Computed values

trippkeite (CuAs2O4)
functional: MS2
mean atomic volume: 15.1 Å3/atom
experiment: volume = 14.69 Å³/atom (diffraction)

TmNi2B2C (space group I4/mmm, #139)
functional: RPBE
mean atomic volume: 10.9 Å3/atom

scheelite SrWO4 (space group I4_1/a, #88)
functional: BEEF-vdW
mean atomic volume: 15.5 Å3/atom

NdAlGe (space group I41md)
functional: HSE06
mean atomic volume: 22.1 Å3/atom

D024 HfPd3
functional: optB88-vdW
mean atomic volume: 16.1 Å3/atom
experiment: volume = 15.57 Å³/atom (diffraction)

L21 Pd2TiSn
functional: PBEsol
mean atomic volume: 16.2 Å3/atom

L12 ZrRh3 (space group Pm-3m)
functional: HSEsol
mean atomic volume: 14.6 Å3/atom
experiment: volume = 15.14 Å³/atom (diffraction)

orthorhombic LuFeO3 (space group Pnma, #62)
functional: RPBE
mean atomic volume: 11.5 Å3/atom
experiment: volume = 10.94 Å³/atom (diffraction)

monoclinic CuF2 (space group P21/c)
functional: vdW-DF3-opt2
mean atomic volume: 11.7 Å3/atom
experiment: volume = 11.57 Å³/atom (diffraction)

paraelectric SbSI
functional: HSE06+D3
mean atomic volume: 27.8 Å3/atom
experiment: volume = 29.49 Å³/atom (diffraction)

CaGeO3 perovskite (space group Pnma)
functional: optB88-vdW
mean atomic volume: 10.7 Å3/atom
experiment: volume = 10.32 Å³/atom (diffraction)

orthorhombic SiS2 (space group Ibam, #72)
functional: r2SCAN
mean atomic volume: 26.6 Å3/atom
experiment: volume = 24.65 Å³/atom (diffraction)